Experimentally, HgCl2 (Pnma) has a volume of 27.37 Å³/atom (diffraction). MS2 predicts that mercuric chloride (HgCl₂) [Pnma] has a volume of 28.9 Å³/atom.
In the lab, Na2SrGeS4 (R3c) shows a volume of 23.15 Å³/atom (296 K, diffraction). BEEF-vdW gives Na2SrGeS4 [R3c] a volume of 24.1 Å³/atom.
AM05 predicts that A15 Ti₃Ir has a net moment of 0.00 μB/atom.
In the lab, ZrN (Fm-3m) shows a shear modulus of 157 GPa (cubic rocksalt), a Young's modulus of 500 GPa (cubic), a Poisson's ratio of 0.22 (sound velocity), a C11 of 471 GPa (rock salt) and a C12 of 88 GPa (rock salt). r2SCAN+D4 gives rock salt zirconium nitride an isotropic shear modulus of 160 GPa, an isotropic Young's modulus of 399 GPa, an isotropic Poisson's ratio of 0.251, an elastic constant C11 of 566 GPa, an elastic constant C12 of 118 GPa and an elastic constant C13 of 118 GPa.
In the lab, Cd (P63/mmc) shows a bulk modulus of 47.1 GPa. r2SCANh gives hcp cadmium a bulk modulus of 53 GPa.
r2SCANh gives tetragonal scheelite bismuth vanadate a calculated band gap of 3.17 eV.
Measurements on CaNb2O6 (Pbcn) find a = 14.981, b = 5.749, c = 5.224 Å (powder, X-ray diffraction, on the paper's own axes). LAK gives CaNb2O6 [Pbcn] a lattice constant a of 15.058 Å, a lattice constant b of 5.845 Å and a lattice constant c of 5.248 Å.
r2SCAN predicts that dicalcium germanide (Ca₂Ge) [Pnma] has an energy of formation of -0.73 eV/atom.